Relaxed structures from a DFT study of Br on F's site in MgF2 (P42/mnm)

They can include metastable forms and reference structures, such as a clean host or a free molecule. Learned potentials proposed many of the starting structures, and made any amorphous part.

A periodic cell (BrF51Mg26, charge +1, atomic moments summing to 0.8 μB), relaxed in r2SCAN with forces of up to 0.16 eV/Å left:
78
Lattice="9.2388 0 -3.0447 0 4.6194 -9.1341 4.6194 9.2388 0" pbc="T T T"
Mg 13.6 13.674 -12.118
Mg 6.863 6.945 -10.651
F 10.116 8.452 -10.723
F 8.263 10.139 -10.655
Mg 11.47 11.44 -10.655
F 10.183 12.942 -10.7
F 8.055 5.353 -10.579
F 3.514 7.927 -9.328
Mg 4.7 4.476 -9.166
Mg 4.665 9.464 -9.238
Mg 9.178 4.544 -9.089
F 7.842 7.78 -9.146
Mg 9.213 9.218 -9.134
F 10.588 10.625 -9.107
F 6.032 10.74 -9.127
F 12.462 12.32 -9.149
F 7.893 12.417 -9.142
F 5.79 6.17 -9.019
F 10.446 5.929 -8.836
Br 1.379 6.317 -8.549
Mg 3.962 7.091 -7.678
F 5.631 3.69 -7.607
F 3.773 5.257 -7.599
F 8.161 5.379 -7.578
Mg 7.033 6.927 -7.605
Mg 11.522 6.911 -7.646
F 5.477 8.339 -7.611
F 10.162 8.368 -7.609
F 3.685 10.087 -7.623
F 8.272 10.104 -7.619
Mg 11.563 11.505 -7.579
Mg 6.963 11.583 -7.606
F 5.468 12.904 -7.609
F 12.937 10.139 -7.531
F 5.841 6.153 -6.186
F 3.27 3.148 -6.067
Mg 9.215 4.585 -6.101
F 10.564 6.021 -6.103
F 3.354 7.839 -6.055
F 7.846 7.819 -6.092
Mg 9.233 9.248 -6.097
F 6.014 10.673 -6.117
F 10.586 10.671 -6.062
F 7.866 3.143 -6.039
Mg 4.682 4.486 -6.046
Mg 4.616 9.378 -6.005
Mg 2.296 2.288 -4.572
F 10.187 3.767 -4.578
F 3.728 5.514 -4.623
F 8.217 5.5 -4.616
Mg 11.455 6.901 -4.622
Mg 6.894 6.969 -4.578
F 5.57 8.417 -4.551
F 10.146 8.362 -4.572
F 8.282 10.114 -4.57
Mg 6.923 2.277 -4.542
F 0.857 3.613 -4.534
F 5.629 3.759 -4.534
F 12.866 10.058 -4.505
F 3.3 3.236 -3.14
Mg 4.642 4.682 -3.085
Mg 9.145 4.659 -3.086
F 10.536 6.024 -3.084
F 5.976 6.12 -3.053
F 12.391 7.643 -3.055
F 3.221 7.815 -3.054
Mg 9.212 9.244 -3.057
F 1.416 1.418 -2.988
F 5.933 1.446 -3.022
F 7.867 3.151 -3.027
F 7.845 7.841 -3.05
Mg 4.624 9.229 -2.986
Mg 2.427 2.445 -1.631
F 5.625 3.856 -1.558
F 3.675 5.565 -1.607
F 3.691 0.887 -1.472
Mg 6.939 6.974 -1.533
F 5.526 8.379 -1.425

A periodic cell (BrF51Mg26, charge +4), relaxed in HSE06:
78
Lattice="9.2388 0 -3.0447 0 4.6194 -9.1341 4.6194 9.2388 0" pbc="T T T"
F 10.337 13.007 -10.869
F 10.273 8.155 -10.789
F 8.363 9.9 -10.679
Mg 11.49 11.285 -10.699
Mg 6.819 7.048 -10.6
F 7.855 5.323 -10.499
F 7.95 12.317 -9.264
Mg 4.732 4.446 -9.241
F 7.96 7.712 -9.161
F 3.432 7.755 -9.202
Mg 4.608 9.425 -9.243
F 10.536 10.592 -9.175
F 5.947 10.839 -9.18
F 12.454 12.2 -9.233
Mg 9.28 9.149 -9.101
Mg 8.979 4.433 -9.047
F 10.312 6.109 -8.957
F 5.79 6.215 -8.991
Br 1.186 6.199 -7.816
F 5.655 3.691 -7.686
F 3.732 5.213 -7.693
Mg 4.296 6.983 -7.668
F 5.614 8.413 -7.656
Mg 7.063 11.504 -7.678
F 1.115 4.31 -7.591
F 8.169 5.373 -7.578
Mg 7.133 6.969 -7.58
F 10.277 8.369 -7.596
F 3.651 9.965 -7.642
F 8.281 9.997 -7.644
F 12.85 10.07 -7.64
Mg 11.513 11.457 -7.637
F 5.794 6.199 -6.274
F 7.935 3.104 -6.159
F 10.572 6.062 -6.186
F 5.93 10.804 -6.227
F 3.3 3.101 -6.147
Mg 4.677 4.452 -6.122
Mg 9.255 4.581 -6.122
F 3.419 7.743 -6.135
Mg 9.293 9.228 -6.094
Mg 4.654 9.363 -6.062
F 10.575 10.701 -6.072
F 7.95 7.758 -6.026
F 3.68 5.463 -4.691
Mg 2.288 2.294 -4.64
Mg 6.958 2.414 -4.649
F 0.908 3.703 -4.625
F 10.22 3.716 -4.615
F 5.665 3.831 -4.583
F 8.189 5.425 -4.622
Mg 11.485 6.758 -4.642
Mg 6.849 6.93 -4.589
Mg 2.441 6.975 -4.568
F 5.567 8.434 -4.558
F 12.772 10.023 -4.556
F 8.249 10.061 -4.647
F 10.362 8.451 -4.413
F 3.337 3.145 -3.187
Mg 9.18 4.551 -3.171
F 1.413 1.376 -3.057
F 5.967 1.437 -3.062
Mg 4.603 4.652 -3.135
F 10.521 5.948 -3.102
F 12.525 7.492 -3.074
Mg 9.013 9.249 -3.097
Mg 11.883 9.223 -3.058
Mg 4.529 9.346 -3.08
F 7.913 3.052 -3.025
F 5.915 6.135 -3.022
F 3.339 7.766 -2.977
F 7.809 7.757 -3.014
Mg 2.461 2.403 -1.649
F 5.605 3.887 -1.555
F 3.584 5.386 -1.634
Mg 7.084 6.682 -1.563
F 3.737 0.857 -1.504
F 1.3 1.254 -0.469

A periodic cell (BrF51Mg26, charge +3, net moment 1 μB), relaxed in HSE06 with forces of up to 0.13 eV/Å left:
78
Lattice="9.2388 0 -3.0447 0 4.6194 -9.1341 4.6194 9.2388 0" pbc="T T T"
F 10.473 8.638 -11.14
Mg 6.819 6.96 -10.656
F 8.278 10.075 -10.679
Mg 11.4 11.427 -10.691
F 10.181 12.967 -10.677
F 8.349 5.501 -10.607
Br 10.352 7.016 -10.337
Mg 4.619 4.438 -9.17
F 3.41 7.733 -9.159
F 7.821 7.844 -9.171
Mg 4.588 9.403 -9.219
F 7.902 12.301 -9.154
F 12.389 12.282 -9.184
Mg 9.153 4.316 -9.107
F 10.541 10.583 -9.127
F 5.988 10.7 -9.141
F 5.811 6.156 -8.987
Mg 9.042 9.397 -9.022
F 0.903 3.754 -7.678
F 8.31 5.412 -7.698
F 10.129 8.301 -7.687
F 5.578 3.681 -7.62
F 3.615 5.245 -7.646
Mg 4.32 6.944 -7.644
Mg 7.141 6.919 -7.614
F 5.536 8.41 -7.623
F 3.613 10.072 -7.64
F 12.889 10.109 -7.558
Mg 11.512 11.482 -7.58
Mg 6.911 11.578 -7.606
F 8.227 10.121 -7.489
F 5.771 6.176 -6.319
F 10.599 6.011 -6.154
F 3.307 7.752 -6.161
F 7.856 3.149 -6.088
F 3.219 3.151 -6.07
Mg 4.638 4.439 -6.063
Mg 9.245 4.546 -6.133
F 7.854 7.808 -6.088
F 10.615 10.627 -6.054
F 5.933 10.732 -6.113
F 1.44 5.698 -5.966
Mg 9.25 9.226 -6.048
Mg 4.577 9.401 -6.044
F 8.152 5.503 -4.759
Mg 2.318 2.251 -4.572
F 0.888 3.602 -4.554
F 5.631 3.748 -4.55
F 10.157 3.694 -4.557
F 3.751 5.536 -4.633
Mg 11.456 6.904 -4.613
Mg 6.861 7.002 -4.589
F 5.507 8.402 -4.596
F 10.162 8.358 -4.569
F 8.388 0.916 -4.46
Mg 6.95 2.278 -4.549
Mg 2.403 6.958 -4.492
F 8.291 10.096 -4.549
Mg 9.027 4.771 -3.231
F 3.293 3.24 -3.145
Mg 4.639 4.666 -3.09
F 5.987 6.084 -3.072
F 10.43 6.109 -3.144
F 7.849 7.797 -3.059
Mg 13.659 9.01 -3.054
F 1.436 1.428 -2.979
F 6.003 1.406 -3.012
F 7.929 3.163 -2.972
F 12.381 7.667 -3.037
F 3.246 7.854 -2.994
Mg 9.215 9.226 -3.047
Mg 4.651 9.277 -3.003
Mg 2.466 2.443 -1.633
F 3.615 5.504 -1.588
F 3.65 0.866 -1.459
F 5.53 3.793 -1.535
Mg 6.91 6.941 -1.549
F 5.571 8.399 -1.452

A periodic cell (BrF51Mg26, charge +2), relaxed in HSE06:
78
Lattice="9.2388 0 -3.0447 0 4.6194 -9.1341 4.6194 9.2388 0" pbc="T T T"
F 10.376 8.691 -11.152
Mg 6.845 6.92 -10.666
F 8.248 10.087 -10.675
Mg 11.411 11.411 -10.706
F 10.181 12.96 -10.688
F 8.131 5.352 -10.607
Br 10.483 7.007 -10.344
Mg 4.646 4.476 -9.176
F 3.424 7.766 -9.187
F 7.82 7.816 -9.177
Mg 4.613 9.397 -9.221
F 12.416 12.248 -9.185
F 7.906 12.347 -9.163
Mg 9.13 4.368 -9.129
Mg 9.118 9.299 -9.092
F 10.555 10.579 -9.131
F 5.986 10.716 -9.143
F 5.804 6.152 -9.008
F 0.896 3.742 -7.68
F 8.271 5.409 -7.679
F 5.599 3.685 -7.631
F 3.661 5.246 -7.632
Mg 7.083 6.916 -7.633
Mg 4.16 7.019 -7.564
F 10.143 8.312 -7.639
F 5.525 8.384 -7.632
F 3.63 10.045 -7.626
F 8.25 10.104 -7.575
Mg 11.519 11.48 -7.591
Mg 6.942 11.589 -7.626
F 12.928 10.146 -7.519
F 5.777 6.176 -6.281
F 10.593 6.003 -6.159
F 3.254 3.131 -6.073
F 7.835 3.157 -6.081
Mg 4.653 4.451 -6.07
Mg 9.23 4.551 -6.143
F 7.845 7.807 -6.112
Mg 9.233 9.233 -6.082
F 10.593 10.646 -6.067
F 5.981 10.735 -6.135
Mg 4.627 9.429 -6
F 1.442 5.605 -5.935
F 3.532 7.813 -5.935
F 8.15 5.506 -4.751
Mg 2.311 2.264 -4.566
Mg 6.929 2.279 -4.555
F 0.842 3.565 -4.554
F 10.149 3.706 -4.583
F 5.626 3.755 -4.555
F 3.743 5.5 -4.621
Mg 11.459 6.906 -4.634
Mg 6.865 7.004 -4.597
F 10.166 8.377 -4.593
F 8.272 10.087 -4.565
F 8.347 0.9 -4.465
Mg 2.376 6.93 -4.544
F 5.622 8.49 -4.536
Mg 9.022 4.751 -3.22
F 10.409 6.145 -3.171
F 3.294 3.23 -3.135
Mg 4.646 4.659 -3.085
F 5.971 6.108 -3.072
F 12.408 7.635 -3.06
F 7.862 7.789 -3.058
Mg 9.211 9.223 -3.059
F 1.43 1.442 -2.955
F 5.95 1.425 -3.037
F 7.867 3.17 -3.015
F 3.259 7.827 -3.016
Mg 13.63 9.051 -3.008
Mg 4.652 9.267 -2.979
Mg 2.447 2.452 -1.611
F 3.618 5.49 -1.588
F 3.643 0.87 -1.469
F 5.557 3.794 -1.542
Mg 6.912 6.957 -1.543
F 5.567 8.423 -1.419

A periodic cell (BrF51Mg26, charge +1, net moment 1 μB), relaxed in HSE06:
78
Lattice="9.2388 0 -3.0447 0 4.6194 -9.1341 4.6194 9.2388 0" pbc="T T T"
F 8.213 5.408 -10.678
Mg 6.901 6.913 -10.659
F 10.21 8.344 -10.647
F 8.317 10.127 -10.632
Mg 11.43 11.424 -10.592
F 10.116 12.924 -10.649
F 7.849 7.804 -9.163
F 12.43 12.423 -9.154
Mg 4.669 4.643 -9.135
Mg 9.24 4.625 -9.145
Br 1.324 5.955 -9.136
F 6.015 6.048 -9.129
F 10.698 6.071 -9.142
F 3.303 7.907 -9.139
Mg 9.215 9.204 -9.11
Mg 4.679 9.295 -9.132
F 10.606 10.592 -9.062
F 6.042 10.67 -9.145
F 7.794 12.571 -9.145
F 5.538 3.726 -7.617
F 8.315 5.51 -7.634
F 3.76 5.625 -7.614
Mg 6.94 6.938 -7.611
F 5.532 8.347 -7.595
F 10.133 8.306 -7.598
F 3.681 10.093 -7.577
F 8.317 10.152 -7.623
F 13.005 10.202 -7.569
Mg 6.958 11.575 -7.636
Mg 11.558 11.551 -7.597
F 5.429 12.867 -7.644
Mg 11.544 6.923 -7.549
Mg 2.585 7.201 -7.408
F 7.857 3.177 -6.062
F 3.221 3.277 -6.144
Mg 4.653 4.639 -6.093
Mg 9.201 4.587 -6.114
F 6.034 6.049 -6.09
F 10.604 5.956 -6.123
F 7.851 7.847 -6.102
Mg 9.239 9.244 -6.094
F 10.624 10.644 -6.098
F 6.059 10.673 -6.131
Mg 4.702 9.313 -6.04
F 3.311 7.95 -5.875
Mg 2.322 2.325 -4.64
Mg 6.9 2.284 -4.576
F 0.902 3.706 -4.597
F 10.21 3.724 -4.573
F 5.6 3.756 -4.586
F 8.316 5.501 -4.579
F 3.762 5.59 -4.593
Mg 11.427 6.804 -4.596
Mg 6.96 6.957 -4.579
F 10.121 8.295 -4.573
F 8.339 10.163 -4.579
F 5.596 8.388 -4.527
F 12.842 10.032 -4.542
F 3.327 3.327 -3.261
F 6.001 1.397 -3.05
Mg 4.703 4.709 -3.092
Mg 9.238 9.23 -3.059
F 1.475 1.472 -3.042
F 7.907 3.124 -3.044
Mg 9.181 4.605 -3.044
F 10.543 5.941 -3.03
F 6.073 6.058 -3.048
F 12.259 7.577 -3.03
F 3.202 7.807 -2.983
F 7.842 7.863 -3.026
Mg 13.487 8.883 -3.046
Mg 4.636 9.252 -3.029
Mg 2.585 2.583 -1.732
F 5.54 3.731 -1.555
F 3.686 5.477 -1.55
F 3.76 0.999 -1.531
Mg 6.956 6.948 -1.526
F 5.438 8.249 -1.492

A periodic cell (BrF51Mg26), relaxed in HSE06:
78
Lattice="9.2388 0 -3.0447 0 4.6194 -9.1341 4.6194 9.2388 0" pbc="T T T"
Mg 6.909 6.902 -10.661
F 8.32 10.127 -10.656
F 8.147 5.362 -10.643
F 10.25 8.443 -10.583
Mg 11.441 11.451 -10.596
F 10.111 12.929 -10.633
Mg 9.236 4.623 -9.162
F 7.854 7.81 -9.158
Mg 4.607 4.677 -9.13
Br 1.302 5.97 -9.142
F 6.002 6.059 -9.12
F 10.675 6.056 -9.118
F 3.318 7.925 -9.138
Mg 9.211 9.234 -9.111
Mg 4.675 9.294 -9.129
F 6.062 10.644 -9.141
F 10.594 10.63 -9.052
F 12.432 12.42 -9.128
F 7.83 12.511 -9.14
F 5.538 3.735 -7.62
F 8.309 5.514 -7.638
F 3.828 5.649 -7.554
Mg 6.934 6.936 -7.612
Mg 11.549 6.933 -7.58
F 10.138 8.328 -7.601
F 5.55 8.358 -7.589
F 3.696 10.124 -7.578
F 8.307 10.152 -7.61
F 12.985 10.183 -7.574
Mg 6.943 11.581 -7.629
Mg 11.552 11.561 -7.591
F 5.381 12.785 -7.602
Mg 2.517 7.141 -7.461
F 7.864 3.189 -6.063
F 3.221 3.276 -6.133
Mg 4.663 4.64 -6.084
Mg 9.211 4.612 -6.121
F 6.066 6.032 -6.073
F 10.593 6.005 -6.143
F 7.858 7.845 -6.101
Mg 9.241 9.25 -6.094
F 6.071 10.646 -6.11
F 10.607 10.665 -6.099
Mg 4.683 9.299 -6.046
F 3.299 7.928 -5.928
Mg 2.325 2.329 -4.623
Mg 6.926 2.281 -4.571
F 0.904 3.711 -4.601
F 5.589 3.735 -4.584
F 10.256 3.824 -4.646
F 8.332 5.507 -4.567
F 3.759 5.577 -4.579
Mg 11.449 6.82 -4.598
Mg 6.972 6.948 -4.568
F 10.119 8.294 -4.581
F 12.777 9.981 -4.592
F 8.345 10.163 -4.579
F 5.584 8.363 -4.539
F 3.312 3.307 -3.218
F 1.454 1.447 -3.076
F 6.014 1.396 -3.064
Mg 4.697 4.683 -3.078
F 6.083 6.029 -3.057
Mg 9.258 9.232 -3.057
F 7.859 3.169 -3.044
Mg 9.242 4.548 -3.047
F 10.554 5.963 -3.033
F 12.264 7.621 -3.034
F 3.197 7.803 -3.017
F 7.841 7.873 -3.028
Mg 13.543 8.916 -3.05
Mg 4.639 9.239 -3.021
Mg 2.525 2.521 -1.683
F 3.83 1.024 -1.581
F 5.551 3.731 -1.544
F 3.704 5.501 -1.549
Mg 6.955 6.942 -1.527
F 5.394 8.159 -1.535

A periodic cell (BrF51Mg26, charge +5, net moment 1 μB), relaxed in DD-RSH-CAM with forces of up to 0.50 eV/Å left:
78
Lattice="9.2388 0 -3.0447 0 4.6194 -9.1341 4.6194 9.2388 0" pbc="T T T"
F 10.331 13.043 -10.854
F 10.169 7.909 -10.823
F 8.437 9.875 -10.677
Mg 11.471 11.263 -10.708
F 8.024 5.411 -10.589
Mg 6.825 7.082 -10.62
Mg 4.711 4.426 -9.244
F 3.406 7.698 -9.155
F 7.936 7.742 -9.158
Mg 4.613 9.407 -9.242
F 10.566 10.526 -9.185
F 6.033 10.737 -9.179
F 12.357 12.235 -9.249
F 7.949 12.274 -9.242
F 10.28 6.122 -9.06
Mg 8.871 4.423 -9.03
F 5.828 6.195 -8.997
Mg 9.259 9.162 -9.04
Br 1.37 6.187 -7.764
F 5.595 3.651 -7.69
F 3.737 5.235 -7.71
Mg 4.406 6.958 -7.675
F 5.604 8.412 -7.662
F 3.678 9.991 -7.653
F 12.86 10.096 -7.675
Mg 7.115 11.385 -7.666
F 1.136 4.44 -7.646
F 8.213 5.432 -7.593
Mg 7.152 6.991 -7.571
F 10.27 8.315 -7.6
F 8.35 9.972 -7.584
Mg 11.486 11.445 -7.641
F 5.792 6.203 -6.327
F 3.237 3.13 -6.181
F 7.891 3.139 -6.184
Mg 9.264 4.586 -6.154
F 10.635 6.045 -6.191
F 3.408 7.696 -6.191
F 5.965 10.756 -6.222
Mg 4.656 4.437 -6.128
Mg 4.648 9.358 -6.078
F 10.603 10.667 -6.082
F 7.919 7.787 -6.017
Mg 9.324 9.201 -6.042
Mg 2.282 2.3 -4.653
Mg 6.938 2.424 -4.672
F 0.857 3.706 -4.69
F 3.709 5.49 -4.694
F 8.21 5.467 -4.682
F 10.19 3.722 -4.632
F 5.604 3.789 -4.605
Mg 11.494 6.741 -4.623
Mg 6.848 6.962 -4.58
F 5.514 8.423 -4.557
F 8.278 10.08 -4.618
F 12.75 10.05 -4.566
Mg 2.509 7.012 -4.514
F 10.35 8.448 -4.386
F 3.285 3.187 -3.202
Mg 9.121 4.594 -3.246
F 7.855 3.122 -3.064
Mg 4.612 4.648 -3.14
F 10.538 5.89 -3.1
F 12.448 7.504 -3.055
Mg 9.005 9.248 -3.071
Mg 11.869 9.236 -3.082
Mg 4.5 9.393 -3.104
F 1.4 1.407 -3.037
F 6 1.428 -3.028
F 5.994 6.066 -3.036
F 7.813 7.747 -3.002
F 3.324 7.807 -2.953
Mg 2.461 2.438 -1.677
F 5.548 3.843 -1.552
F 3.629 5.412 -1.625
Mg 7.129 6.635 -1.568
F 3.682 0.845 -1.489
F 1.168 1.394 -0.326

A periodic cell (BrF51Mg26, charge +4), relaxed in DD-RSH-CAM with forces of up to 0.15 eV/Å left:
78
Lattice="9.2388 0 -3.0447 0 4.6194 -9.1341 4.6194 9.2388 0" pbc="T T T"
F 10.31 13.018 -10.868
F 10.224 8.225 -10.764
F 8.391 9.922 -10.674
Mg 11.496 11.274 -10.698
Mg 6.823 7.056 -10.605
F 7.851 5.333 -10.515
F 7.936 12.302 -9.25
Mg 4.709 4.442 -9.241
F 7.929 7.725 -9.154
F 3.452 7.753 -9.207
Mg 4.623 9.404 -9.249
F 10.578 10.566 -9.175
F 6.022 10.753 -9.176
F 12.41 12.243 -9.232
Mg 9.32 9.122 -9.125
Mg 8.93 4.463 -9.021
F 10.307 6.096 -8.966
F 5.795 6.211 -8.979
Br 1.172 6.225 -7.795
F 5.606 3.657 -7.69
F 3.758 5.227 -7.698
Mg 4.295 6.982 -7.673
F 12.883 10.118 -7.668
Mg 7.134 11.394 -7.677
F 1.113 4.465 -7.612
F 8.191 5.406 -7.556
Mg 7.122 6.97 -7.577
F 10.271 8.33 -7.598
F 5.583 8.387 -7.65
F 3.705 10.006 -7.65
F 8.366 9.969 -7.646
Mg 11.503 11.462 -7.643
F 5.8 6.193 -6.288
F 3.259 3.109 -6.169
F 7.89 3.132 -6.158
F 10.612 6.029 -6.171
F 5.992 10.742 -6.224
Mg 4.654 4.448 -6.129
Mg 9.254 4.576 -6.109
F 3.444 7.734 -6.134
Mg 9.318 9.208 -6.087
Mg 4.662 9.352 -6.065
F 10.609 10.671 -6.085
F 7.916 7.775 -6.028
Mg 6.941 2.419 -4.653
F 3.699 5.467 -4.685
Mg 2.282 2.296 -4.64
F 0.856 3.684 -4.643
F 10.203 3.707 -4.613
F 5.605 3.787 -4.601
F 8.229 5.444 -4.613
Mg 11.499 6.751 -4.64
Mg 6.853 6.934 -4.584
Mg 2.438 6.957 -4.564
F 12.746 10.029 -4.561
F 8.284 10.073 -4.641
F 5.537 8.423 -4.546
F 10.352 8.45 -4.395
F 3.287 3.172 -3.18
Mg 9.198 4.553 -3.155
F 1.402 1.384 -3.059
F 5.986 1.429 -3.058
Mg 4.607 4.643 -3.137
F 10.555 5.933 -3.107
F 12.461 7.513 -3.067
Mg 9.005 9.237 -3.093
Mg 11.858 9.236 -3.064
Mg 4.494 9.371 -3.107
F 7.874 3.088 -3.039
F 5.971 6.082 -3.034
F 3.301 7.792 -2.994
F 7.791 7.762 -3.01
Mg 2.449 2.399 -1.653
F 5.571 3.847 -1.565
F 3.648 5.434 -1.629
Mg 7.109 6.659 -1.568
F 3.729 0.851 -1.516
F 1.322 1.315 -0.404

A periodic cell (BrF51Mg26, charge +3, net moment 1 μB), relaxed in DD-RSH-CAM:
78
Lattice="9.2388 0 -3.0447 0 4.6194 -9.1341 4.6194 9.2388 0" pbc="T T T"
F 10.434 8.56 -11.178
Mg 6.818 6.979 -10.665
F 8.301 10.079 -10.671
Mg 11.397 11.42 -10.682
F 10.147 12.941 -10.673
F 8.344 5.49 -10.613
Br 10.366 7.026 -10.313
Mg 4.611 4.428 -9.17
F 3.437 7.73 -9.165
F 7.819 7.843 -9.164
Mg 4.593 9.408 -9.217
F 12.367 12.282 -9.173
Mg 9.129 4.316 -9.111
F 10.543 10.568 -9.13
F 5.999 10.693 -9.143
F 7.865 12.322 -9.148
F 5.823 6.173 -8.977
Mg 9.031 9.409 -9.003
F 8.325 5.413 -7.695
Mg 4.347 6.952 -7.651
F 10.123 8.315 -7.67
F 5.476 12.963 -7.668
F 5.556 3.651 -7.622
F 3.677 5.258 -7.647
Mg 7.148 6.904 -7.617
F 5.509 8.418 -7.624
F 3.629 10.08 -7.633
F 12.908 10.113 -7.561
Mg 11.512 11.473 -7.575
Mg 6.896 11.574 -7.603
F 8.238 10.136 -7.485
F 5.778 6.184 -6.343
F 10.621 6.015 -6.152
F 3.337 7.732 -6.16
F 3.197 3.162 -6.081
F 7.843 3.152 -6.088
Mg 4.628 4.435 -6.072
Mg 9.249 4.545 -6.14
F 7.839 7.809 -6.097
F 10.626 10.621 -6.052
F 5.95 10.722 -6.106
F 1.418 5.739 -5.98
Mg 9.247 9.229 -6.04
Mg 4.592 9.398 -6.039
F 8.191 5.519 -4.747
Mg 2.32 2.262 -4.578
Mg 6.944 2.281 -4.553
F 0.871 3.606 -4.569
F 5.605 3.74 -4.565
F 10.164 3.71 -4.588
F 3.763 5.534 -4.63
Mg 11.449 6.895 -4.604
Mg 6.879 7.017 -4.58
F 10.136 8.342 -4.566
F 5.509 8.406 -4.582
F 8.373 0.898 -4.46
Mg 2.425 6.957 -4.47
F 8.303 10.104 -4.546
F 3.293 3.251 -3.156
Mg 9.042 4.766 -3.229
Mg 4.65 4.671 -3.096
F 6.014 6.078 -3.079
F 10.458 6.08 -3.134
F 1.456 1.439 -2.981
F 6.013 1.411 -3.009
F 7.893 3.185 -2.992
F 12.347 7.662 -3.032
F 7.833 7.81 -3.047
F 3.237 7.853 -2.985
Mg 13.623 8.989 -3.049
Mg 9.218 9.227 -3.046
Mg 4.654 9.285 -2.997
Mg 2.493 2.46 -1.652
F 3.641 5.513 -1.586
F 3.682 0.88 -1.469
F 5.524 3.801 -1.541
Mg 6.905 6.944 -1.546
F 5.53 8.378 -1.448

A periodic cell (BrF51Mg26, charge +2), relaxed in DD-RSH-CAM with forces of up to 0.21 eV/Å left:
78
Lattice="9.2388 0 -3.0447 0 4.6194 -9.1341 4.6194 9.2388 0" pbc="T T T"
F 10.357 8.623 -11.218
Mg 6.848 6.931 -10.67
F 8.285 10.091 -10.667
Mg 11.411 11.408 -10.695
F 10.145 12.934 -10.681
F 8.145 5.354 -10.617
Br 10.48 7.037 -10.332
Mg 4.642 4.469 -9.174
F 3.449 7.763 -9.195
F 7.797 7.826 -9.161
Mg 4.624 9.396 -9.223
F 12.389 12.266 -9.173
F 7.868 12.37 -9.156
Mg 9.119 4.374 -9.125
Mg 9.099 9.313 -9.056
F 10.567 10.554 -9.137
F 6.011 10.698 -9.145
F 5.828 6.142 -9.009
F 8.279 5.411 -7.671
F 5.467 12.95 -7.671
F 5.567 3.648 -7.628
F 3.72 5.266 -7.633
Mg 7.079 6.901 -7.63
Mg 4.163 7.03 -7.565
F 10.124 8.321 -7.614
F 5.495 8.372 -7.637
F 3.659 10.063 -7.624
F 8.266 10.13 -7.557
Mg 11.521 11.473 -7.586
Mg 6.926 11.587 -7.621
F 12.949 10.153 -7.527
F 5.787 6.174 -6.295
Mg 9.23 4.551 -6.151
F 10.614 6.004 -6.155
F 3.222 3.153 -6.083
F 7.822 3.16 -6.082
Mg 4.642 4.447 -6.075
F 7.819 7.814 -6.117
Mg 9.232 9.236 -6.067
F 10.616 10.631 -6.063
F 5.998 10.717 -6.124
Mg 4.639 9.42 -5.994
F 1.389 5.655 -5.931
F 3.556 7.806 -5.936
F 8.185 5.524 -4.743
Mg 2.314 2.275 -4.574
Mg 6.929 2.282 -4.557
F 0.831 3.57 -4.564
F 5.596 3.738 -4.568
F 10.155 3.716 -4.619
F 3.755 5.503 -4.621
Mg 11.454 6.9 -4.629
Mg 6.879 7.014 -4.589
F 10.134 8.355 -4.586
F 8.294 10.105 -4.559
F 8.349 0.889 -4.463
Mg 2.387 6.933 -4.529
F 5.608 8.477 -4.522
Mg 9.036 4.752 -3.228
F 10.443 6.117 -3.164
F 3.288 3.248 -3.149
Mg 4.656 4.665 -3.093
F 6.008 6.09 -3.077
F 12.365 7.642 -3.055
Mg 9.216 9.225 -3.056
F 1.454 1.445 -2.962
F 5.977 1.415 -3.035
F 7.842 3.191 -3.029
F 3.238 7.832 -3.011
F 7.844 7.806 -3.048
Mg 13.601 9.021 -3.011
Mg 4.654 9.273 -2.978
Mg 2.474 2.469 -1.638
F 5.544 3.791 -1.552
F 3.654 5.507 -1.586
F 3.677 0.887 -1.479
Mg 6.917 6.952 -1.541
F 5.524 8.387 -1.426

A periodic cell (BrF51Mg26, charge +1, net moment 1 μB), relaxed in DD-RSH-CAM with forces of up to 0.13 eV/Å left:
78
Lattice="9.2388 0 -3.0447 0 4.6194 -9.1341 4.6194 9.2388 0" pbc="T T T"
F 8.218 5.396 -10.681
Mg 6.905 6.912 -10.66
F 10.214 8.357 -10.64
F 8.324 10.122 -10.635
Mg 11.429 11.425 -10.596
F 10.108 12.934 -10.648
F 7.842 7.803 -9.161
Mg 4.672 4.647 -9.135
Mg 9.232 4.615 -9.144
Br 1.325 5.948 -9.136
F 6.024 6.051 -9.132
F 10.711 6.085 -9.134
F 3.302 7.908 -9.139
Mg 9.216 9.207 -9.11
Mg 4.68 9.291 -9.132
F 10.61 10.6 -9.07
F 6.044 10.671 -9.146
F 12.415 12.41 -9.149
F 7.789 12.56 -9.145
F 5.531 3.735 -7.617
F 8.324 5.504 -7.635
F 3.771 5.63 -7.611
Mg 6.941 6.937 -7.61
F 10.13 8.317 -7.598
F 5.527 8.354 -7.593
F 3.69 10.089 -7.577
F 8.323 10.145 -7.623
F 13.006 10.189 -7.566
Mg 11.553 11.546 -7.596
Mg 6.953 11.568 -7.635
F 5.412 12.86 -7.643
Mg 11.547 6.926 -7.547
Mg 2.589 7.206 -7.401
F 7.849 3.178 -6.066
F 3.218 3.267 -6.15
Mg 4.653 4.643 -6.094
Mg 9.204 4.59 -6.114
F 10.61 5.968 -6.118
F 6.043 6.054 -6.09
F 7.843 7.841 -6.1
Mg 9.239 9.243 -6.094
F 10.63 10.647 -6.094
F 6.064 10.676 -6.123
Mg 4.702 9.315 -6.036
F 3.31 7.944 -5.884
Mg 2.329 2.332 -4.644
Mg 6.902 2.287 -4.576
F 0.898 3.714 -4.599
F 10.214 3.737 -4.581
F 5.588 3.757 -4.588
F 8.326 5.498 -4.578
F 3.766 5.581 -4.591
Mg 11.425 6.804 -4.592
Mg 6.958 6.957 -4.578
F 10.112 8.3 -4.569
F 8.347 10.158 -4.581
F 5.584 8.39 -4.526
F 12.846 10.021 -4.539
F 3.324 3.325 -3.253
F 6.012 1.4 -3.051
F 1.49 1.488 -3.051
Mg 4.705 4.708 -3.096
F 6.076 6.058 -3.051
Mg 9.235 9.233 -3.059
F 7.903 3.129 -3.043
Mg 9.19 4.611 -3.045
F 10.546 5.943 -3.03
F 12.25 7.577 -3.03
F 3.186 7.795 -2.983
F 7.836 7.857 -3.024
Mg 13.477 8.867 -3.046
Mg 4.629 9.245 -3.03
Mg 2.588 2.588 -1.739
F 5.534 3.734 -1.556
F 3.769 1.003 -1.534
F 3.695 5.472 -1.549
Mg 6.95 6.943 -1.528
F 5.421 8.243 -1.494
